First-principles data

Experiment gives MnS (α, Fm-3m) at ambient pressure an ordered moment of 5 μB (for Mn, 4.2 K). GGA-PBEsol predicts that tetragonal manganous sulfide (MnS) [P4/nmm] (at 2 GPa) has an average Fermi velocity of 2.663 10⁵ m/s, a spin polarization near the Fermi level of -16.84 % and a max. atomic spin moment ms of 1.175 μB.
rev-vdW-DF2 gives hexagonal TaNbN₂ [P-6m2] (-1.5% isotropic strain within the (0001) plane) a density of states within about 0.2 eV of the Fermi energy of 0.174 states/eV per atom and an average Fermi velocity of 4.317 10⁵ m/s.
GGA-PBE gives hexagonal copper indium disulfide (CuInS₂) [P6₃/mmc] a minimum optical phonon frequency ω_min at the Γ point (imaginary modes negative) of 16.09 cm-1.
LDA predicts that orthorhombic La₂Co₃Cu₃ [Pmmm] ((001) plane strained biaxially by +2.4%, remaining dimensions unchanged) has a calculated energy band gap of 0.00 eV.
PBE+rVV10L predicts that LiAsO2 [P3m1] (on the lattice of LiSbO2) has a calculated min. direct gap of 2.123 eV.
LDA gives orthorhombic RbVCrO₆ [Imma] a calculated min. direct gap of 0.967 eV.
GGA-PBEsol gives monoclinic SnSi₇ [Pm] (-1% isotropic strain within the (001) plane) a maximum distance from Si to its first-shell neighbors of 2.552 Å and a strain along the (001) plane normal of 0.558 %.
In experiments on unstrained SrRuO3 (orthorhombic distorted perovskite (GdFeO3 type), Pnma), the saturation moment per atom is 0.28 μB (high-field magnetization). r²SCAN gives tetragonal monostrontium ruthenate (SrRuO₃) [I4/mcm] (+1% isotropic strain within the (110) plane) a magnetic moment per atom of 0.41 μB per atom.
GGA-PBEsol predicts that monoclinic AlGaAs₂ [Pm] has a ⟨d⟩ from the Al site to its 4 NNs of 2.457 Å.
GGA-PBE predicts that orthorhombic Ti₄CN₃ [Cmmm] (-1% isotropic strain within the (100) plane) has a mean atomic volume of 9.6 Å^3/atom.
r²SCAN gives monoclinic ScAlNb₂O₈ [Cm] a ⟨d⟩ from the Sc site to its 6 NNs of 2.074 Å.
GGA-PBEsol predicts that tetragonal Al₄Te [P4₂/nmc] has a density of states within about 0.2 eV of the Fermi energy of 0.460 states/eV per atom.
Experiment gives Ga0.5In0.5P (alloy, F-43m) at ambient pressure a band gap of 1.9 eV (298 K, direct, random alloy (disordered Ga/In)). RPBE gives InGaP2 [P3m1] (at 6 GPa) a calculated energy band gap of 0.97 eV.
PET-MAD-S 1.6 (machine-learned potential) predicts that cubic zirconium oxide sulfide (uniaxial [111] strain of -0.75%) has a strain-induced change in total energy of 0.451 meV/atom and a tension-positive uniaxial stress of -1.210 GPa.
HSE03 predicts that a nanosheet of WMoTe₄ has an electron affinity of 3.50 eV.
LAK predicts that orthorhombic BaSrRu₂O₆ [Imm2] has a density of states within about 0.2 eV of the Fermi energy of 0.228 states/eV per atom, a spin polarization near the Fermi level of -95.93 % and a max. atomic spin moment ms of 1.373 μB.